Simulation summary

Compound; Space group; Method; Volume [Å³/atom]; experiment
PbO₂; No. 62; MACE-MPA-0 (machine-learned potential); 13.9; PbO2 (P42/mnm): volume = 13.88 Å³/atom (diffraction)
VPd; P4/nmm; PET-OMat-S (machine-learned potential); 14.4; -